First-principles data

hexagonal Fe<sub>3</sub>Sn was studied in r2SCAN, where its highest magnetic moment on any atom equals 2.78 μB, its saturation magnetization equals 1.64 T, its modulus of the electron spin polarization P(E<sub>F</sub>) equals 32 % and its energetic preference for ferromagnetism over the lowest-lying alternative ordering equals 48.6 meV per magnetic atom. Experimentally, it has an ordered moment of 2.27 μB (single crystal, for Fe, 2 K, SQUID saturation magnetisation per Fe) and a saturation magnetisation of 1.48 T (300 K).
spherocobaltite (cobalt carbonate) was studied in r2SCAN, where its highest magnetic moment on any atom equals 2.59 μB, its saturation magnetization equals 0.00 T and its energetic preference for ferromagnetism over the lowest-lying alternative ordering equals -11 meV per magnetic atom. In experiments on it, the saturation magnetisation is 0.0603 T (in the basal plane, spontaneous weak ferromagnetic moment of canted antiferromagnet, not sublattice saturation).
SrLaNiRuO<sub>6</sub> (space group Pc, no. 7) was studied in r2SCAN, where its highest magnetic moment on any atom equals 1.62 μB, its saturation magnetization equals 0.00 T and its energetic preference for ferromagnetism over the lowest-lying alternative ordering equals -22 meV per magnetic atom.
Ba<sub>5</sub>Cr<sub>5</sub>O<sub>14</sub> (space group P-3m1, no. 164) was studied in r²SCAN+U, where its highest magnetic moment on any atom equals 2.33 μB, its saturation magnetization equals 0.00 T and its energetic preference for ferromagnetism over the lowest-lying alternative ordering equals -77 meV per magnetic atom. Experiment gives Ba5Cr5O14 (P-3m1) an ordered moment of 1.4 μB (5-layer polytype, for Cr, 5 K, neutron powder diffraction).
gadolinium orthoferrite (space group Pnma, no. 62) was studied in r2SCAN (remark: the magnetic order is undecided), where its highest magnetic moment on any atom equals 6.85 μB, its saturation magnetization equals 0.00 T and its energetic preference for ferromagnetism over the lowest-lying alternative ordering equals -150 meV per magnetic atom. As measured, it has a saturation magnetisation of 0.0094 T (weak ferromagnetism of canted antiferromagnet).
Within r²SCAN+rVV10, Ti<sub>4</sub>NbTe<sub>8</sub> (space group C2/m, no. 12) (remark: the magnetic order is undecided) is found to have a highest magnetic moment on any atom of 0.93 μB, a saturation magnetization of 0.10 T, a modulus of the electron spin polarization P(E<sub>F</sub>) of 58 % and an energetic preference for ferromagnetism over the lowest-lying alternative ordering of 4 meV per magnetic atom.
Within HSE06, CrP2O6 (space group C2/c) is found to have a highest magnetic moment on any atom of 3.18 μB, a saturation magnetization of 0.00 T and an energetic preference for ferromagnetism over the lowest-lying alternative ordering of -14 meV per magnetic atom.
Within r²SCAN+U+rVV10, α-sodium manganese dioxide is found to have a highest magnetic moment on any atom of 3.32 μB, a saturation magnetization of 0.00 T and an energetic preference for ferromagnetism over the lowest-lying alternative ordering of -50 meV per magnetic atom. In experiments on it, the ordered moment is 2.92 μB (for Mn, neutron powder diffraction).
Gd<sub>3</sub>TlC (space group Pm-3m, no. 221) was studied in r2SCAN, where its highest magnetic moment on any atom equals 7.01 μB, its saturation magnetization equals 0.00 T, its modulus of the electron spin polarization P(E<sub>F</sub>) equals 0.00 % and its energetic preference for ferromagnetism over the lowest-lying alternative ordering equals -15 meV per magnetic atom.
Within r2SCAN, Co<sub>4</sub>Ga<sub>3</sub>Ge (space group R3, no. 146) is found to have a highest magnetic moment on any atom of 0.98 μB, a saturation magnetization of 0.38 T, a modulus of the electron spin polarization P(E<sub>F</sub>) of 72 % and an energetic preference for ferromagnetism over the lowest-lying alternative ordering of 14 meV per magnetic atom.
Within r2SCAN, CdV2O4 (space group Fd-3m) is found to have a highest magnetic moment on any atom of 1.49 μB and a saturation magnetization of 0.00 T. Measurements on CdV2O4 (I41/amd) find an ordered moment of 1.19 μB (powder, for V).
Within r²SCAN+U, Ba<sub>3</sub>FeNb<sub>2</sub>O<sub>9</sub> (space group P-3m1, no. 164) is found to have a highest magnetic moment on any atom of 3.51 μB, a saturation magnetization of 0.00 T and an energetic preference for ferromagnetism over the lowest-lying alternative ordering of -2 meV per magnetic atom.
Nb2Mn3Ni (space group P63/mmc) was studied in r2SCAN, where its highest magnetic moment on any atom equals 2.99 μB, its saturation magnetization equals 0.00 T, its modulus of the electron spin polarization P(E<sub>F</sub>) equals 0.00 % and its energetic preference for ferromagnetism over the lowest-lying alternative ordering equals -49 meV per magnetic atom.
spinel MnRh<sub>2</sub>O<sub>4</sub> was studied in r2SCAN, where its highest magnetic moment on any atom equals 3.93 μB, its saturation magnetization equals 0.00 T and its energetic preference for ferromagnetism over the lowest-lying alternative ordering equals -17 meV per magnetic atom.
Within r2SCAN, Ba4Ir2O9 (space group P-3m1) (remark: the magnetic order is undecided) is found to have a highest magnetic moment on any atom of 0.80 μB, a saturation magnetization of 0.20 T, a modulus of the electron spin polarization P(E<sub>F</sub>) of 100 % and an energetic preference for ferromagnetism over the lowest-lying alternative ordering of 2 meV per magnetic atom.
Within r2SCAN, Er<sub>2</sub>Co<sub>2</sub>Al (space group Immm, no. 71) (remark: 4f moments left out) is found to have a highest magnetic moment on any atom of 1.10 μB, a saturation magnetization of 0.00 T, a modulus of the electron spin polarization P(E<sub>F</sub>) of 0.00 % and an energetic preference for ferromagnetism over the lowest-lying alternative ordering of -16 meV per magnetic atom.